Simulation summary

- C1 N1 Nb2(100) slab (Imm2, No. 44), 7.4 Å thick layer: DFT (r2SCAN) work function 4.0 eV
- ferroelectric LiTaO3 (R3c), Hg substituting for Li, 1 in 8: HSE06@PBE theoretical widest gap near the Fermi level 3.550 eV, theoretical gap between filled and empty levels 1.058 eV, net spin moment of the cell 1 μB, largest spin moment on one atom 0.356 μB [experiment: undoped LiTaO3 (R3c): band gap = 4.8 eV (powder, UV-vis diffuse reflectance)]
- Al4 As2 Ga2 P1 Sb3 (Pm, No. 6), silicon atom occupying a gallium lattice site (Si_Ga) (next to 1 As, 1 P and 2 Sb), 1 of 4 replaced: vdW-DF-cx (remark: doubtful: it includes the strain energy of another functional's geometry) substitution energy 1.1 eV
- alpha-PbO2-type GeO2, silver atom occupying a germanium lattice site (Ag_Ge), 1 of 8 replaced: DFT (PBEsol) lattice constant a 4.358 Å, lattice constant b 5.420 Å, lattice constant c 4.831 Å, mean distance from the doped site to its 6 nearest neighbours 2.038 Å, change in volume per atom 3.318 %
- Al2 As1 Ga1 P2 (Imm2, No. 44): MACE-MPA-0+D3(BJ) (machine-learned potential) volume 21 Å³ per atom
- ordered AlP0.5As0.5 (R3m, No. 160), lead atom occupying an aluminum lattice site (Pb_Al) (next to 3 As and 1 P), +0.5% (0001) biaxial strain ({111} of the parent cubic lattice), 1 out of 14 replaced: PBE+D3 substitution energy 2.4 eV
- CdZnSSe (R3m), (11-20) surface, 10.0 Å film: HSE06@PBE theoretical band gap 2.5 eV [experiment: Cd0.5Zn0.5S0.5Se0.5 (wurtzite, P63mc): band gap = 2.45 eV (film, 300 K, optical transmission)]
- Ga2 In2 S1 Se3 (P3m1, No. 156): PBEsol+D3 (remark: doubtful: it includes the strain energy of another functional's geometry) energy of formation -0.6 eV per atom